Simulation summary

Cu2CdSiS4 [Pmn21], Ag substituting for Cd, 1 in 4 by SG4 → calculated widest gap near the Fermi level 1.284 eV, calculated gap between filled and empty levels 0.000 eV [lab value: undoped Cu2CdSiS4 (wurtz-stannite, Pmn21): band gap = 2.45 eV (300 K, indirect)]
Ga6P3As2Sb [Pm], neutral Ga vacancy (site 1 of 6), 24-atom cell by PBEsol (remark: doubtful: the moment doesn't fit the electron count, so bands are partly filled on this k-mesh) → calculated widest gap near the Fermi level 0.504 eV, calculated gap between filled and empty levels 0.000 eV
braggite PdPt3S4, P incorporated on the S sublattice, 1 of 16 replaced by B1WC → calculated widest gap near the Fermi level 0.813 eV, calculated gap between filled and empty levels 0.000 eV
SnGeSe2 [P3m1] by PBE0 → calculated widest gap near the Fermi level 1.027 eV, calculated gap between filled and empty levels 1.027 eV
KLaTi2O6 [P4/mmm] by HSE03 → calculated widest gap near the Fermi level 3.048 eV, calculated gap between filled and empty levels 3.048 eV
Mg3MnN3 [Cmcm] by DD-PBE0 → calculated widest gap near the Fermi level 1.495 eV, calculated gap between filled and empty levels 1.495 eV, largest spin moment on one atom 1.673 μB
α-gadolinium sesquisulfide, As incorporated on the S sublattice (site 3 of 3), 1 of 24 replaced by r²SCAN → calculated widest gap near the Fermi level 0.392 eV, calculated gap between filled and empty levels 0.392 eV [lab value: undoped Gd2S3 (phase not stated): band gap = 2.55 eV]
MgCu2SiS4 [Pmn21], Pb substituting for Si, 1 in 4 by vdW-DF-cx (remark: doubtful) → calculated widest gap near the Fermi level 1.187 eV [lab value: undoped MgCu2SiS4 (Pmn21): band gap = 3.2 eV (powder, UV/Vis/NIR diffuse reflectance)]